Q: What does rev-vdW-DF2 give for RbCuScF$_{6}$ (No. 149) (at the lattice parameters of RbCuAlF$_{6}$)?
A: The total magnetic moment per atom is 0.1 μB/atom.

Task: estimate the HSE06 result for anti-ThCr2Si2-type Dy$_{2}$BiO$_{2}$.
Answer: total magnetic moment per atom 2.0 μB/atom

Task: estimate the MS0 result for BaSrCrSnO$_{6}$ (No. 216) (biaxially strained by -1.5% in the (001) plane).
Answer: total magnetic moment per atom 0.2 μB/atom

Q: What does PBEsol give for V4Mo3Fe (P4/mmm)?
A: The total magnetic moment per atom is 0.1 μB/atom.

Q: What does MVS give for BaVAs$_{2}$O$_{8}$ (No. 12) (remark: doubtful: the result may have an error that comes from the set-up or the analysis)?
A: The total magnetic moment per atom is 0.1 μB/atom.

Task: estimate the PBEsol result for AgMnZnAsTe$_{4}$ (No. 82).
Answer: total magnetic moment per atom 0.6 μB/atom

Q: What does AM05 give for TiMnCo$_{4}$ (No. 216) (biaxially strained by +1.5% in the (001) plane)?
A: The total magnetic moment per atom is 1.3 μB/atom.

Task: estimate the HSE06 result for Co$_{3}$AlCu$_{2}$ (No. 38).
Answer: total magnetic moment per atom 0.9 μB/atom

Q: What does r²SCANh give for BaCaMnO$_{4}$ (No. 107)?
A: The total magnetic moment per atom is 0.0 μB/atom.

Q: What does r2SCAN give for Cr2TiZr2N5 (R3m)?
A: The total magnetic moment per atom is 0.5 μB/atom.

Q: What does r2SCAN give for MoCu$_{3}$S$_{4}$ (No. 215)?
A: The total magnetic moment per atom is 0.1 μB/atom.

Q: What does LDA give for D022 VPt3 (I4/mmm) (+1.5% biaxial strain in the (100) plane)?
A: The total magnetic moment per atom is 0.1 μB/atom.
Measurements on unstrained VPt3 (I4/mmm) find a saturation moment per atom of 0.025 μB (4.2 K, high-field magnetization to 150 kOe).

Q: What does optPBE-vdW give for LiTiCoSn (No. 216) (at the lattice parameters of LiTiRhSn)?
A: The total magnetic moment per atom is 0.0 μB/atom.

Q: What does PBEsol+SOC give for Fe$_{10}$SnSi (No. 12)?
A: The total magnetic moment per atom is 1.8 μB/atom.

Q: What does HSE12s give for LaFeO$_{3}$ (No. 167) (two-up, two-down spin sequence)?
A: The total magnetic moment per atom is 0.0 μB/atom.
As measured, LaFeO3 (orthorhombic perovskite, Pnma) has a saturation moment per atom of 0.0088 μB (single crystal, in a saturating field, weak ferromagnetic moment of canted antiferromagnet).

Q: What does rev-vdW-DF2 give for V$_{3}$TaS$_{2}$Se$_{4}$Te$_{2}$ (No. 156) (at the lattice parameters of W$_{3}$TaS$_{2}$Se$_{4}$Te$_{2}$)?
A: The total magnetic moment per atom is 0.2 μB/atom.

Task: estimate the PBEsol+U result for MgZnV$_{2}$O$_{6}$ (No. 38) (parallel spins).
Answer: total magnetic moment per atom 0.2 μB/atom

Task: estimate the BEEF-vdW result for LaCo$_{2}$Ga (No. 194).
Answer: total magnetic moment per atom 0.3 μB/atom

Q: What does PBEsol give for Mn$_{2}$Ru$_{2}$PtNi$_{3}$ (No. 12) (at the lattice parameters of Mn$_{2}$Fe$_{2}$PtNi$_{3}$)?
A: The total magnetic moment per atom is 0.0 μB/atom.

Q: What does PBEsol+SOC give for TlCoCl$_{3}$ (No. 194) (parallel spins)?
A: The total magnetic moment per atom is 0.6 μB/atom.

Task: estimate the LDA result for Heusler MnNi$_{2}$Sb.
Answer: total magnetic moment per atom 1.0 μB/atom
When it is measured, the saturation moment per atom is 0.8175 μB (low-temperature magnetization).

Task: estimate the LDA result for half-Heusler NiMnSb (F-43m).
Answer: total magnetic moment per atom 1.3 μB/atom
Experiment gives NiMnSb (F-43m) a saturation moment per atom of 1.317 μB (half-Heusler, MgAgAs-type C1b, single crystal, 2 K, SQUID-VSM magnetometry).

Task: estimate the HSE06 result for Pd$_{6}$NiBi (No. 123) (-1% strain applied along the [001] axis).
Answer: total magnetic moment per atom 0.3 μB/atom

Q: What does MS-B86bl give for TaFe$_{3}$ (No. 221)?
A: The total magnetic moment per atom is 0.7 μB/atom.

Task: estimate the PBEsol result for Lu$_{2}$V$_{2}$O$_{7}$ (No. 227) (at the lattice parameters of Lu$_{2}$Zr$_{2}$O$_{7}$).
Answer: total magnetic moment per atom 0.2 μB/atom
As measured, Lu2V2O7 (Fd-3m) has a net moment of 0.176 μB/atom (at 5 K, by magnetisation measurements, on a polycrystal).

Q: What does mTASK give for Mn3Sn2 (Pnma) (-2.25% biaxial strain in the (001) plane)?
A: The total magnetic moment per atom is 2.1 μB/atom.

Q: What does HSE06 give for VSn$_{2}$PtS$_{8}$ (No. 10) (-2.4% strain applied along the [100] axis) (remark: doubtful: the cells may be in different spin or electronic states, so their differences needn't come from the stated change)?
A: The total magnetic moment per atom is 0.1 μB/atom.

Task: estimate the MS-PBEl result for KCo$_{2}$S$_{2}$ (No. 139).
Answer: total magnetic moment per atom 0.9 μB/atom

Q: What does LDA give for RbMgCrF6 (P312)?
A: The total magnetic moment per atom is 0.3 μB/atom.

Task: estimate the r²SCAN+rVV10 result for L10 PtFe (No. 123) (biaxially strained by +1.6% in the (001) plane) (remark: not the ground state).
Answer: total magnetic moment per atom 0.0 μB/atom
In experiments on unstrained PtFe (P4/mmm), the net moment is 1.7 μB/atom.

Q: What does BLYP give for TiFe3Ga2 (P4/mmm)?
A: The total magnetic moment per atom is 0.2 μB/atom.

Task: estimate the SCAN+rVV10 result for Mn3Si (Fm-3m).
Answer: total magnetic moment per atom 1.7 μB/atom